Simulation summary

Task: estimate the r²SCAN result for CsCl-type caesium iodide.
Answer: Poisson's ratio νH in the Hill approximation 0.246, longitudinal wave velocity of the polycrystalline aggregate 2.254 km/s, polycrystalline transverse sound velocity 1.308 km/s and Debye temperature from elastic wave velocities 118.0 K
In the lab, it shows a Poisson's ratio of 0.27 (cubic, 293 K, polycrystalline average calculated from single-crystal elastic data), a longitudinal speed of sound of 2.225 km/s (CsCl type, 286 K, Hill average of single-crystal elastic constants, ultrasonic pulse), a transverse speed of sound of 1.276 km/s (CsCl type, 286 K, Hill average of single-crystal elastic constants, ultrasonic pulse) and a Debye temperature of 102 K.

Q: What does GGA-PBEsol give for antifluorite sodium monosulfide?
A: The Poisson's ratio νH in the Hill approximation is 0.243, the longitudinal wave velocity of the polycrystalline aggregate is 5.352 km/s, the polycrystalline transverse sound velocity is 3.118 km/s and the Debye temperature from elastic wave velocities is 362.3 K.

Q: What does GGA-PBEsol give for rock-salt barium monosulfide (Fm-3m, cubic)?
A: The Poisson's ratio νH in the Hill approximation is 0.261, the longitudinal wave velocity of the polycrystalline aggregate is 4.308 km/s, the polycrystalline transverse sound velocity is 2.451 km/s and the Debye temperature from elastic wave velocities is 255.8 K.

Task: estimate the PET-OMAD-S (machine-learned potential) result for CsCl-type CuSc.
Answer: Poisson's ratio νH in the Hill approximation 0.304, longitudinal wave velocity of the polycrystalline aggregate 5.152 km/s, polycrystalline transverse sound velocity 2.734 km/s and Debye temperature from elastic wave velocities 357.1 K

Q: What does GGA-PBEsol give for rubidium bromide (Fm-3m, cubic) (lattice fixed to that of RbI)?
A: The Poisson's ratio νH in the Hill approximation is 0.139, the longitudinal wave velocity of the polycrystalline aggregate is 1.877 km/s, the polycrystalline transverse sound velocity is 1.215 km/s and the Debye temperature from elastic wave velocities is 108.9 K.
Experiment gives unstrained RbBr (B1, Fm-3m) a longitudinal speed of sound of 2.58 km/s (polycrystal). Experiment gives unstrained RbBr (NaCl structure, Fm-3m) a transverse speed of sound of 1.382 km/s (polycrystal, derived from elastic constants and density, VRH average). Experiment gives unstrained RbBr (phase not stated) a Debye temperature of 130 K (100 to 300 K, calorimetric, chosen to fit specific heat at 100-300 K). Experiment gives unstrained RbBr (rock salt, Fm-3m) a Poisson's ratio of 0.298 (single crystal, 295 K, Hill average of single-crystal constants, ultrasonic pulse).

Q: What does GGA-PBEsol give for muriate of potash?
A: The Poisson's ratio νH in the Hill approximation is 0.274, the longitudinal wave velocity of the polycrystalline aggregate is 3.994 km/s, the polycrystalline transverse sound velocity is 2.228 km/s and the Debye temperature from elastic wave velocities is 237.4 K.
Measurements on it find a Poisson's ratio of 0.277 (isotropic average of measured elastic constants), a longitudinal speed of sound of 3.946 km/s (rock salt, 298 K, Hill average from single-crystal elastic constants, ultrasonic pulse), a transverse speed of sound of 2.183 km/s (rock salt, single crystal, 297 K, Hill average of single-crystal elastic constants, resonance) and a Debye temperature of 227 K (from elastic constants at ordinary temperatures).

Task: estimate the GGA-PBEsol result for NaAu2 (Fd-3m, cubic).
Answer: Poisson's ratio νH in the Hill approximation 0.336, longitudinal wave velocity of the polycrystalline aggregate 3.347 km/s, polycrystalline transverse sound velocity 1.663 km/s and Debye temperature from elastic wave velocities 205.6 K

Q: What does GGA-PBEsol give for perovskite caesium cadmium fluoride?
A: The Poisson's ratio νH in the Hill approximation is 0.318, the longitudinal wave velocity of the polycrystalline aggregate is 4.148 km/s, the polycrystalline transverse sound velocity is 2.143 km/s and the Debye temperature from elastic wave velocities is 273.4 K.
In experiments on CsCdF3 (Pm-3m), the Poisson's ratio is 0.307 (cubic perovskite, 298 K, Hill average of single-crystal elastic constants, ultrasonic pulse), the longitudinal speed of sound is 4.226 km/s (perovskite (cubic), 298 K, Hill average from single-crystal constants, ultrasonic pulse) and the Debye temperature is 284.2 K (perovskite (cubic), 298 K, from elastic constants, from room-temperature elastic constants, Hill average).

Q: What does GGA-PBE give for cubic barium metastannate (Pm-3m, cubic) (pressure: 10 GPa)?
A: The Poisson's ratio νH in the Hill approximation is 0.259, the longitudinal wave velocity of the polycrystalline aggregate is 6.664 km/s, the polycrystalline transverse sound velocity is 3.800 km/s and the Debye temperature from elastic wave velocities is 525.5 K.
As measured, BaSnO3 (Pm-3m) at ambient pressure has a Poisson's ratio of 0.221 (polycrystal, 95% dense, ultrasonic pulse-echo), a longitudinal speed of sound of 6373 m/s (ceramic, 95% dense, ultrasonic pulse-echo), a transverse speed of sound of 3814 m/s, or 3.814 km/s (ceramic, 95% dense, ultrasonic pulse-echo) and a Debye temperature of 522 K (ceramic, from elastic constants, 95% dense, ultrasonic pulse-echo).

Task: estimate the GGA-PBEsol result for rock-salt SrO (Fm-3m).
Answer: Poisson's ratio νH in the Hill approximation 0.238, longitudinal wave velocity of the polycrystalline aggregate 5.833 km/s, polycrystalline transverse sound velocity 3.419 km/s and Debye temperature from elastic wave velocities 439.6 K
When SrO (Fm-3m) is measured, the Poisson's ratio is 0.21 (cubic, 293 K, polycrystal average from single-crystal data), the longitudinal speed of sound is 5.771 km/s (rock salt, single crystal, 298 K, Hill average from single-crystal constants, ultrasonic pulse), the transverse speed of sound is 3.435 km/s (rock salt, single crystal, 298 K, Hill average from single-crystal constants, ultrasonic pulse) and the Debye temperature is 437.8 K (rock salt, 298 K, from elastic constants, Hill average of single-crystal elastic constants, ultrasonic pulse).

Q: What does GGA-PBEsol give for C1b AgMgAs?
A: The Poisson's ratio νH in the Hill approximation is 0.418.

Q: What does LDA give for fluorite-type strontium dichloride (Fm-3m, cubic)?
A: The Poisson's ratio νH in the Hill approximation is 0.332, the longitudinal wave velocity of the polycrystalline aggregate is 4.458 km/s, the polycrystalline transverse sound velocity is 2.238 km/s and the Debye temperature from elastic wave velocities is 251.7 K.
In experiments on SrCl2 (Fm-3m), the Poisson's ratio is 0.327 (fluorite, single crystal, 298 K, isotropic Hill average from single-crystal elastic constants, Brillouin scattering), the longitudinal speed of sound is 4.152 km/s (fluorite, 300 K, isotropic Hill average from single-crystal constants, pulse ultrasonic elastic constants), the transverse speed of sound is 2.25 km/s (195 K, orientational average) and the Debye temperature is 235.7 K (fluorite, 300 K, from elastic constants, from Hill average velocities, pulse ultrasonic elastic constants).

Q: What does GGA-PBEsol give for dipotassium telluride (Fm-3m, cubic)?
A: The Poisson's ratio νH in the Hill approximation is 0.296, the longitudinal wave velocity of the polycrystalline aggregate is 3.042 km/s, the polycrystalline transverse sound velocity is 1.638 km/s and the Debye temperature from elastic wave velocities is 154.6 K.

Task: estimate the GGA-PBE result for rock-salt RbCl (Fm-3m) (at 0.5 GPa).
Answer: Poisson's ratio νH in the Hill approximation 0.291, longitudinal wave velocity of the polycrystalline aggregate 3.166 km/s, polycrystalline transverse sound velocity 1.719 km/s and Debye temperature from elastic wave velocities 172.3 K
Measurements on RbCl (NaCl type, Fm-3m) at ambient pressure find a Debye temperature of 168 K (calorimetric). Measurements on RbCl (rock salt, Fm-3m) at ambient pressure find a Poisson's ratio of 0.297 (295 K, Hill average from single-crystal stiffnesses, ultrasonic pulse), a longitudinal speed of sound of 3.094 km/s (300 K, Hill average from single-crystal stiffnesses, ultrasonic pulse) and a transverse speed of sound of 1.653 km/s (300 K, Hill average of single-crystal elastic constants, ultrasonic pulse).

Q: What does GGA-PBEsol give for cubic mercury(II) telluride (F-43m, cubic)?
A: The Poisson's ratio νH in the Hill approximation is 0.354, the longitudinal wave velocity of the polycrystalline aggregate is 2.787 km/s, the polycrystalline transverse sound velocity is 1.325 km/s and the Debye temperature from elastic wave velocities is 136.0 K.
In experiments on it, the Poisson's ratio is 0.35 (290 K, Hill average from single-crystal stiffnesses), the longitudinal speed of sound is 2.76 km/s (298 K) and the Debye temperature is 142 K (zinc blende, from elastic constants).

Q: What does GGA-PBEsol give for WTiCSi (Pmm2)?
A: The Poisson's ratio νH in the Hill approximation is 0.338, the longitudinal wave velocity of the polycrystalline aggregate is 5.979 km/s, the polycrystalline transverse sound velocity is 2.955 km/s and the Debye temperature from elastic wave velocities is 420.0 K.